Calculated properties

Crystal & Symmetry & Case & Theory & Magnetization M [μB per atom] & observed \\
\hline
FeBi$_2$F$_8$ & #12 & +1% (001) biaxial strain & r2SCAN0 & 0.36 & - \\
Cu$_2$MnSnS$_4$ & #39 & - & BEEF-vdW & 0.59 & Cu2MnSnS4 (I-42m): saturation moment per atom = 0.5875 μB (in a saturating field, 1.4 K, vibrating-sample magnetometry) \\
La$_2$FeZnO$_6$ & #148 & - & MGGAC & 0.40 & - \\
Co$_2$Pd$_2$Si & #65 & - & DFT (PBEsol) & 0.53 & - \\
Sc$_2$CrNi$_9$ & #123 & - & DFT (PBEsol) & 0.06 & - \\
HgIrF$_6$ & #148 & - & DFT (r2SCAN) & 0.12 & - \\
Co$_3$In$_2$B$_2$ & #65 & - & DFT (LDA) & 0.00 & - \\
NiB$_2$O$_4$ & #15 & all spins aligned parallel & PBEsol+U & 0.29 & - \\